optB86b-vdW gives WSBr4 (space group I4) a V/N of 30.4 Å³ per atom. In experiments on WSBr4 (P21/c), the volume is 29.21 Å³/atom (diffraction).

DFT (r2SCAN) gives SrWO4 (space group P4/nbm) a V/N of 14.6 Å³ per atom.

DFT (r2SCAN) predicts that YAgS2 (space group I41md) has a V/N of 22.0 Å³ per atom.

DFT (r2SCAN) predicts that TaOs (space group P4/mmm) has a V/N of 16.0 Å³ per atom.

DFT (r2SCAN) predicts that Rb2MoO3(SeO3) (space group Pnma) has a V/N of 17.5 Å³ per atom. Experiment gives it a volume of 17.39 Å³/atom (diffraction).

HSE06+D3 gives Bi3TeBr7 (space group P-3m1) a V/N of 33.8 Å³ per atom.

DFT (r2SCAN) gives CsLiMoO4 (space group F-43m) a V/N of 21.3 Å³ per atom.

DFT (r2SCAN) predicts that LiMgTi4Si4 (space group P4/m) (non-spin-polarized) has a V/N of 15.4 Å³ per atom.